{"formula": "In₃NbO₄", "sg": "Imm2, No. 44", "xc": "PBEsol", "incompressibility [GPa]": 26}
{"formula": "Ca₂SnSe₂S₂", "sg": "Pbam, No. 55", "xc": "LDA", "incompressibility [GPa]": 58}
{"formula": "MgCd₂WN₄", "sg": "I4̄2m, No. 121", "xc": "PBEsol", "incompressibility [GPa]": 129}
{"formula": "CsLiCdO₂", "sg": "C2/m, No. 12", "xc": "PBEsol", "incompressibility [GPa]": 48}
{"formula": "AuAgS₄", "sg": "P2/c, No. 13", "xc": "PET-OMAD-S (machine-learned potential)", "incompressibility [GPa]": 42}
{"formula": "HfTeH2", "sg": "R3m", "xc": "PET-OMAD-S (machine-learned potential)", "incompressibility [GPa]": 93}
{"formula": "BaMg₂O₃", "sg": "P3̄m1, No. 164", "xc": "SevenNet-l3i5 (machine-learned potential)", "incompressibility [GPa]": 95}
{"formula": "barium tungstate", "sg": "I4₁/amd, No. 141", "experimental value": "BaWO4 (scheelite, I41/a): bulk modulus = 52 GPa (300 K, powder x-ray diffraction under pressure)", "xc": "r2SCAN", "incompressibility [GPa]": 58}